DFT results

Task: estimate the r2SCAN meta-GGA result for X2-scandium monosilicate.
Answer: V/N 11.7 Å^3/atom

Task: estimate the DFT (PBE) result for the H3C–Si(NH)–Si–OH surface dimer under +1.5% strain.
Answer: strain and steric energy penalty 1.21 eV per dimer and ionization energy E_I 3.70 eV

Q: What does DFT (PBE) give for the CsRh2Se2 (103) surface (I4/mmm)?
A: The E_vac − E_F is 3.52 eV.

Task: estimate the r2SCAN+rVV10 result for the Ba2Bi (110) surface (I4/mmm).
Answer: surface energy γ 0.57 J m-2

Task: estimate the r2SCAN meta-GGA result for Ac2ScSiAs (P4/nmm).
Answer: E_form -1.05 eV atom⁻¹

Task: estimate the HSE06 hybrid DFT result for Sc5Ga7O18 (P31m).
Answer: calculated band-gap energy 4.81 eV

Q: What does r2SCAN meta-GGA give for MnRhAs (P-62m)?
A: The net magnetic moment μ is 0.00 μ_B/atom.

Q: What does RPBE give for the (011) surface of CaCu2 (Imma)?
A: The DFT-RPBE NH3 dissociation barrier starting from the gas-phase molecule is 0.63 eV, the RPBE activation energy for NH3* dissociation is 1.17 eV, the E_TS for NH3 dissociation in RPBE is 0.63 eV, the DFT-RPBE adsorption energy E_ad of molecularly adsorbed NH3 is -0.55 eV and the RPBE dissociative adsorption energy of NH3 (adjacent fragments) is -0.66 eV.

Q: What does r2SCAN meta-GGA give for Ca2AuSi (C2/m)?
A: The V/N is 24.8 Å^3/atom.

Q: What does r2SCAN+rVV10 give for LaLuAs (I4/mmm)?
A: The V/N is 26.2 Å^3/atom.

Task: estimate the r2SCAN+rVV10 result for the Sc5Sn4O8F7 (100) surface (C2/m).
Answer: IE (semilocal DFT) 5.06 eV and electron affinity E_ea calculated with a semilocal XC functional 2.81 eV

Task: estimate the PBEsol result for GaN: GaN with 1 F, 1 N and 1 Si added, and 1 Ga removed, structure fcb286.
Answer: E − E_start 0.01 eV

Task: estimate the r2SCAN meta-GGA result for C15b LaMgNi4.
Answer: E_form -0.24 eV atom⁻¹

Task: estimate the DD-r2SCANH with spin-orbit coupling result for CuMg2O2F (R-3m).
Answer: energy by which the lowest direct gap exceeds the band gap with the DD-r2SCANH functional 1.36 eV

Q: What does DFT (PBEsol) give for cation-initiated GaIn3As4 on Ga3InAs2Sb2 under +0.8% strain?
A: The absolute barrier strain is 0.969 %.

Q: What does r2SCAN meta-GGA give for beryllium orthosilicate (I-42d)?
A: The bulk modulus B is 205 GPa.
Experimentally, Be2SiO4 (R-3) has a bulk modulus of 201 GPa (high-pressure X-ray diffraction).

Q: What does r2SCAN meta-GGA give for MgAu3 (I4/mmm)?
A: The V/N is 17.3 Å^3/atom.
Measurements on MgAu3 (Cmcm) find a volume of 16.92 Å³/atom (diffraction).

Q: What does r2SCAN+rVV10 give for BaZn2Cl6 (P-31m)?
A: The V/N is 26.0 Å^3/atom.

Q: What does r2SCAN meta-GGA give for Lu2MgNiCd (Cmcm)?
A: The density ρ is 8.33 g/cm3, the E_hull (compound itself excluded from the hull) is 50 meV atom⁻¹, the E_coh is 3.49 eV atom⁻¹ and the DOS at E_F is 0.46 per eV per atom.

Task: estimate the PBEsol result for Al2O3: α-Al2O3 with 2 N added and 1 O removed, in charge state −2, structure 80a008.
Answer: E − E_start -1.97 eV

Q: What does HSE06 hybrid DFT give for rhombohedral barium cerium oxide?
A: The calculated minimum vertical gap between the valence and conduction bands is 4.13 eV.
Measurements on BaCeO3 (Pnma) find an optical gap of 3.1 eV (powder, onset of absorption edge, air-annealed, optical transmission).

Task: estimate the r2SCAN meta-GGA result for potassium bromide (Pm-3m).
Answer: V/N 31.4 Å^3/atom
In experiments on KBr (Fm-3m), the volume is 35.94 Å³/atom (diffraction).

Q: What does PBE-D3 give for SiH2Me(NHMe), 250 °C?
A: The TS energy on the oxide surface is 0.22 eV, the reaction energy on the oxide surface is -0.59 eV and the log10 of the precursor exposure needed to coat the hole, in Pa·s is 4.23.

Task: estimate the DFT (PBE) result for ThZrCu4Sn2 (P-6m2).
Answer: V/N 18.7 Å^3/atom